[BEEF-vdW] NaGeSb in P3m1 (remark: without LO-TO splitting): highest-frequency Γ mode without LO–TO splitting = 213 cm-1
[PBEsol] K2InCl5 in C2 (remark: without LO-TO splitting): highest-frequency Γ mode without LO–TO splitting = 292 cm-1
[r²SCAN] K2HgSnSe4 in I-42m, +3% (001) biaxial strain, out-of-plane dimension fixed (remark: without LO-TO splitting): highest-frequency Γ mode without LO–TO splitting = 235 cm-1
[Stillinger-Weber (force field)] ZnHg2S3 in Cc (remark: without LO-TO splitting): highest-frequency Γ mode without LO–TO splitting = 434 cm-1
[HSE06] CaRuCoAs2 in I-4m2 (remark: doubtful: it relaxed to a cell whose proportions differ from the given one's by over 8%; without LO-TO splitting): highest-frequency Γ mode without LO–TO splitting = 304 cm-1
[r²SCAN+D3(BJ)] YInO3 in Pnma, biaxial ε∥ = +1.6%, (010) plane (remark: without LO-TO splitting): highest-frequency Γ mode without LO–TO splitting = 608 cm-1 [expt.: unstrained YInO3 (P63cm): highest zone-centre phonon = 611 cm⁻¹ (powder, 295 K, Raman)]
[HSE06+D3] Br3F in Cmc2_1, P = 2 GPa (remark: without LO-TO splitting): highest-frequency Γ mode without LO–TO splitting = 493 cm-1
[PET-MAD-S 1.6 (machine-learned potential)] Ta4Pd in I4/mmm (remark: without LO-TO splitting): highest-frequency Γ mode without LO–TO splitting = 172 cm-1
[PET-OMAD-S (machine-learned potential)] Al5N2As2Sb in R3m (remark: without LO-TO splitting): highest-frequency Γ mode without LO–TO splitting = 685 cm-1
[HSE06] KAuSe2 in P4/mbm, -3% (100) biaxial strain, out-of-plane dimension fixed (remark: without LO-TO splitting): highest-frequency Γ mode without LO–TO splitting = 242 cm-1 [expt.: unstrained KAuSe2 (P4/mbm): highest zone-centre phonon = 231 cm⁻¹ (far-infrared absorption)]
[PBEsol] Zr2CuAs4 in P-4m2, +0.75% biaxial strain in the (001) plane (remark: without LO-TO splitting): highest-frequency Γ mode without LO–TO splitting = 248 cm-1
[PBEsol] PtNi2Ga3 in P4/mmm (remark: without LO-TO splitting): highest-frequency Γ mode without LO–TO splitting = 212 cm-1
[optB86b-vdW] Rh3Co in Pm-3m (remark: without LO-TO splitting): highest-frequency Γ mode without LO–TO splitting = 218 cm-1
[GAM] CuCdAlTe3 in Cm (remark: without LO-TO splitting): highest-frequency Γ mode without LO–TO splitting = 295 cm-1
[rVV10] hexagonal Sb2Te in P-3m1, +1.5% biaxial strain in the (10-10) plane (remark: without LO-TO splitting): highest-frequency Γ mode without LO–TO splitting = 162 cm-1 [expt.: Sb2Te (P-3m1): highest zone-centre phonon = 162 cm⁻¹ (film, Raman at room temperature)]
[r²SCAN] TiMnCoSn in F-43m, biaxial ε∥ = -1.5%, (001) plane (remark: without LO-TO splitting): highest-frequency Γ mode without LO–TO splitting = 289 cm-1
[rVV10] TiSTe in P-3m1, biaxial ε∥ = -1.5%, (0001) plane (remark: without LO-TO splitting): highest-frequency Γ mode without LO–TO splitting = 348 cm-1
[r²SCAN] Mg2EuAs2 in P-3m1 (remark: without LO-TO splitting): highest-frequency Γ mode without LO–TO splitting = 274 cm-1
[r²SCAN] NaAgF2 in P21/m, +2% uniaxial strain along [100], other dimensions held (remark: without LO-TO splitting): highest-frequency Γ mode without LO–TO splitting = 306 cm-1
[SevenNet-l3i5 (machine-learned potential)] ScPd5As in P4/mmm (remark: without LO-TO splitting): highest-frequency Γ mode without LO–TO splitting = 231 cm-1
[PBEsol] Ba2Ga in I4/mcm (remark: without LO-TO splitting): highest-frequency Γ mode without LO–TO splitting = 107 cm-1
[MACE-MPA-0+D3(BJ) (machine-learned potential)] ordered CdSn0.5Ge0.5P2 in I-4 (remark: without LO-TO splitting): highest-frequency Γ mode without LO–TO splitting = 343 cm-1
[PBEsol] MnFe in P-6m2 (remark: without LO-TO splitting): highest-frequency Γ mode without LO–TO splitting = 274 cm-1
[MACE-MPA-0 (machine-learned potential)] NbSe in P-6m2, at the lattice parameters of NbS (remark: without LO-TO splitting): highest-frequency Γ mode without LO–TO splitting = 349 cm-1